Simulation summary

Formula & Symmetry & System & Method & Remark & Highest Γ-point phonon frequency [cm⁻¹] & experiment \\
\hline
TiSiC$_{2}$ & No. 156 & - & PBE & without LO-TO splitting & 790 & - \\
AlGaBi2 & P4/mmm & - & PBE & without LO-TO splitting & 131 & - \\
AlGa$_{2}$As$_{3}$ & No. 44 & +1.6% (001) biaxial strain, out-of-plane dimension fixed & CHGNet 0.3.0 (machine-learned potential) & without LO-TO splitting & 202 & - \\
TiO$_{2}$ (titanium(IV) oxide) & No. 180 & - & PBEsol & without LO-TO splitting & 975 & TiO2 (rutile, P42/mnm): highest zone-centre phonon = 826 cm⁻¹ (B2g, highest Raman-active mode) \\
Ga$_{7}$P$_{6}$As & No. 44 & - & GFN1-xTB (tight binding) & without LO-TO splitting & 341 & - \\
MgBaS$_{2}$ & No. 166 & in the unit cell of SrMgS$_{2}$ & PBE & without LO-TO splitting & 291 & - \\
CdCa$_{2}$Sb & No. 38 & - & LDA & without LO-TO splitting & 183 & - \\
Pt$_{3}$Al & No. 221 & - & PBEsol & without LO-TO splitting & 223 & - \\
ordered LuGa$_{0.5}$Al$_{0.5}$O$_{3}$ & No. 8 & - & MACE-MPA-0 (machine-learned potential) & without LO-TO splitting & 756 & - \\
ordered Sc$_{0.5}$Al$_{0.5}$N & No. 123 & -1% axial strain in the [100] direction & PET-OMat-S (machine-learned potential) & without LO-TO splitting & 627 & - \\
ordered MgSn$_{0.5}$Si$_{0.5}$O$_{3}$ & No. 146 & - & rigid-ion Morse (force field) & without LO-TO splitting & 830 & - \\
Pb2ZnSe3 & P-3m1 & - & LDA & without LO-TO splitting & 163 & - \\
B$_{2}$PN & - & sheet, +1.5% in-plane biaxial strain & PBEsol & without LO-TO splitting & 1181 & - \\
Ru$_{3}$LaGeSi & No. 194 & - & SevenNet-l3i5 (machine-learned potential) & without LO-TO splitting & 404 & - \\
WAs$_{2}$ (tungsten diarsenide) & No. 139 & - & PBE+D3(BJ) & doubtful: it relaxed to a cell whose proportions differ from the given one's by over 8%; without LO-TO splitting & 210 & - \\
BN (boron nitride) & No. 187 & - & r2SCAN+rVV10 & without LO-TO splitting & 1367 & BN (hexagonal, AA' stacking, P63/mmc): highest zone-centre phonon = 1366 cm⁻¹ (Raman spectroscopy) \\
ordered Si$_{0.5}$Ge$_{0.25}$Sn$_{0.25}$ & No. 115 & -2.4% (001) biaxial strain & PET-OMat-S (machine-learned potential) & without LO-TO splitting & 375 & - \\
Cu$_{2}$Ir & No. 164 & - & CHGNet 0.3.0 (machine-learned potential) & without LO-TO splitting & 229 & - \\
ZrN (zirconium(III) nitride) & No. 194 & +1.5% (10$\bar{1}$0) biaxial strain & PET-OMat-S (machine-learned potential) & without LO-TO splitting & 594 & - \\
BaCaHfTiO6 & F-43m & - & RPBE & without LO-TO splitting & 782 & - \\
ordered Ba$_{0.5}$Sr$_{0.5}$Pd$_{2}$As$_{2}$ & No. 12 & - & PET-OMAD-S (machine-learned potential) & without LO-TO splitting & 198 & - \\
ordered CsI$_{0.5}$Br$_{0.5}$ & No. 225 & -0.8% (001) biaxial strain & SevenNet-0 (machine-learned potential) & without LO-TO splitting & 56 & - \\
GaN (gallium mononitride) & - & sheet & PBE & without LO-TO splitting & 698 & - \\
GaBiN$_{2}$ & No. 166 & - & PET-MAD-S 1.6 (machine-learned potential) & without LO-TO splitting & 535 & - \\